The (301) surface of orthorhombic Bi2Se3 (Pnma) was studied in r2SCAN+rVV10, where its surface energy equals 0.3 J/m2.
Fe8Al (I4/mmm, tetragonal) was studied in r2SCAN meta-GGA, where its volume equals 12 Å³/atom.
ordered Mg0.8Zn0.2O (C2/m, monoclinic) was studied in ensemble Monte Carlo (on r2SCAN's valleys corrected by HSE06), where its maximum drift velocity of electrons equals 2.42 10⁷ cm/s, its field at which electrons reach 90% of their maximum velocity equals 560 kV/cm, its electron mobility along the field by Monte Carlo equals 250 cm²/(V s), its mean energy of electrons at 300 kV/cm equals 0.081 eV, its mean velocity of electrons over their first 50 nm at 300 kV/cm equals 1.60 10⁷ cm/s and its drift velocity of electrons at 300 kV/cm equals 1.64 10⁷ cm/s.
Zr12AgAl3 (P4/mmm, tetragonal) was studied in r2SCAN meta-GGA, where its calculated band gap equals 0.0 eV.
Ra5Ta4O15 (P-3m1, trigonal) (temperature: 300) was studied in Boltzmann equation in the hybrid HSE06, where its mean lattice thermal conductivity at 300 K by the Boltzmann equation in HSE06 equals 2.29 W/(m K), its lattice thermal conductivity in its worst direction at 300 K by the Boltzmann equation in HSE06 equals 1.77 W/(m K), its ratio of the best direction's lattice thermal conductivity to the worst's at 300 K by the Boltzmann equation in HSE06 equals 1.45, its mean width of the phonons, as a share of their frequency, at 300 K by the Boltzmann equation in HSE06 equals 2.42 % and its share of the lattice thermal conductivity that is tunnelling between modes at 300 K by the Boltzmann equation in HSE06 equals 16.94 %.
rhombohedral La2NiMnO6 (R-3, rhombohedral) was studied in r2SCAN meta-GGA, where its volume equals 12 Å³/atom.
Within r2SCAN meta-GGA, a (100) slab of sulvanite-type Cu3TaTe4 is found to have an ionization energy of 4.5 eV.
Within r2SCAN+rVV10, harmonic, RbPt2Te3 (R-3m) is found to have a root-mean-square displacement of Te along one axis at 298 K by r2SCAN with dispersion forces of 0.1176 Å.
Within r2SCAN+U, LaMo2O6 (P21, monoclinic) (remark: without LO-TO splitting) is found to have a top optical phonon of 721 cm-1.
Within Boltzmann equation in r2SCAN+U, Cu5O2(PO4)2 (P-1, triclinic) (temperature: 300) is found to have a mean width of the phonons, as a share of their frequency, in r2SCAN+U at 300 K of 6.0 % and a share of the lattice thermal conductivity that is tunnelling between modes at 300 K by the Boltzmann equation in r2SCAN+U of 33.72 %.
zircon-type YAsO4 (I41/amd, tetragonal) (temperature: 300, grain: 20, mass of: As, mass: 28.1) was studied in Boltzmann equation in r2SCAN, with As's mass set to 28.1, where its mean lattice thermal conductivity in grains of 20 nm at 300 K by the Boltzmann equation in r2SCAN, with one element's mass changed equals 4.92 W/(m K).
Ba3Y4O9 (R32, rhombohedral) was studied in r2SCAN meta-GGA, where its net moment equals 0.0 μB/atom.
A (001) slab of Cu2MgSnTe4 (I-42m, tetragonal) was studied in r2SCAN+rVV10, where its surface energy equals 0.4 J/m2.
Sc2VRh5B2 (P4/mbm) was studied in r2SCAN meta-GGA, where its energy of formation equals -0.8 eV/atom.
LiPN2 (I-42d) was studied in PBEsol, with HSE06's band energies, where its acoustic phonons' share of the holes' resistance, to the nearest 5% equals 20 %, its momentum relaxation time of holes equals 37 fs, its hole mobility along c, where the crystal is tetragonal, trigonal or hexagonal equals 57 cm²/(V s), its hole mobility from full matrix elements, along the best axis equals 57 cm²/(V s), its size of the Seebeck coefficient with 10¹⁸ holes per cm³, by that model equals 590 μV/K and its holes' density-of-states mass on HSE06's bands equals 3.24 mₑ.
Bi2FeO6 (P-1, triclinic) was studied in r2SCAN meta-GGA, where its net moment equals 0.0 μB/atom.
PbFCl-type NdOCl was studied in r2SCAN meta-GGA (remark: 4f levels left out), where its calculated band gap equals 5.2 eV. In the lab, NdOCl (P4/nmm) shows a band gap of 4.57 eV (nanostructure).
Within HSE06 hybrid DFT, CaZrGe2O7 (C2) is found to have a calculated band gap of 6.0 eV.
Ru2B3 (P63/mmc, hexagonal) was studied in phonons alone in r2SCAN, at 300 K, where its mean free path of electrons at 300 K in r2SCAN, with any correction for spin-orbit coupling equals 30.7 nm and its phonon-limited resistivity at 300 K in r2SCAN, with any correction for spin-orbit coupling equals 5.18 μΩ cm.
Within HSE06 hybrid DFT, NaNb3O8 (Ibam) is found to have a calculated band gap of 3.8 eV.
Pt2Si (I4/mmm) was studied in DFT (PBEsol), where its net moment equals 0.0 μB/atom.
Within r2SCANh, monoclinic Li2SnO3 (C2/c, monoclinic) is found to have a static permittivity of 19.
The (01-15) surface of MgZr3Co8 (R3m) was studied in r2SCAN meta-GGA, where its surface energy equals 2.3 J/m2.
Within r2SCAN meta-GGA, K2CdSnO4 (C2, monoclinic) is found to have a volume of 18 Å³/atom.